DFT results

1. Tl2SiXeF6 (#139): r²SCAN density 5.85 g/cm³, energy above competing phases 46 meV/atom, cohesive energy 3.96 eV/atom
2. BiNi5Ba5 (#187): r²SCAN volume 28.4 Å³/atom
3. CrRb2Cl4 (#136): r²SCAN+rVV10 energy of formation -1.91 eV/atom
4. CrFe3O6 (#155), transition: Néel: r²SCAN+U fit to orders mean-field Néel temperature by the fit to orders 856 K, Curie-Weiss temperature by the fit to orders -875 K, magnon bandwidth by the fit to orders 114 meV, magnon speed by the fit to orders 25.2 km/s
5. GaLiS2 (#122): r²SCAN, averaged at 300 K mean hole mass 0.98 mₑ
6. EuTlI3 (#63): GGA-PBE net moment 1.40 μB/atom
7. SnCdFr2Te4 (#121): r²SCAN+rVV10 density 6.10 g/cm³, energy above competing phases -11 meV/atom
8. V4K2O9 (#82), bands: r2scan: constrained RPA (on r²SCAN's bands without spin) repulsion U in the frontier d bands by constrained RPA 3.2 eV, ratio U/W of the frontier d bands by constrained RPA 4.28
9. Be2Ni3Zr (#191): r²SCAN mismatch between the filled Ni d states and palladium's 0.49 eV
10. BiRhCa (#189): r²SCAN energy of formation -0.62 eV/atom
11. GdAgCs2Cl6 (#225): r²SCAN theoretical least direct gap 3.25 eV
12. MoSi2-type Zr2Pd (I4/mmm): GGA-PBE density 7.91 g/cm³, energy above competing phases -46 meV/atom, cohesive energy 5.86 eV/atom, states at Fermi level 0.70 per eV per atom; vs experiment: Zr2Pd (amorphous): density = 7.85 g/cm³ (melt-spun metallic glass, nominal composition)
13. Ir3FeZr8 (#21): r²SCAN energy of formation -0.55 eV/atom
14. Tc2MnO8 (#15): r²SCAN energy of formation -1.63 eV/atom
15. KBe2(BO3)Cl2 (R32): r²SCAN+rVV10 bulk modulus 57 GPa
16. Y2(OH)2F4·3H2O (#12): r²SCAN+rVV10 density 3.27 g/cm³, energy above competing phases 29 meV/atom, cohesive energy 4.66 eV/atom
17. BaHgSi (P63/mmc): r²SCAN+rVV10 net moment 0.00 μB/atom
18. CdCrO3(SO4) (P-1): r²SCAN theoretical least direct gap 2.61 eV
19. TlPd6Ni (#123): r²SCAN density 12.24 g/cm³, cohesive energy 4.00 eV/atom, states at Fermi level 0.75 per eV per atom
20. Li3Hg (Fm-3m): GGA-PBE net moment 0.00 μB/atom
21. BiAsO4 (I41/a): HSE theoretical band gap 4.38 eV
22. AuAg3Te2 (#2): r²SCAN+rVV10 volume 23.5 Å³/atom; vs experiment: AuAg3Te2 (I4132): volume = 23.37 Å³/atom (diffraction)
23. CdCuCsSe2 (#119): r²SCAN energy of formation -0.81 eV/atom
24. AuGd2ON (#119): r²SCAN largest atomic moment 6.83 μB, magnetisation 0.00 T, size of the spin polarisation at Fermi level 0.0 %, lead of parallel spins over the best other order -6 meV per magnetic atom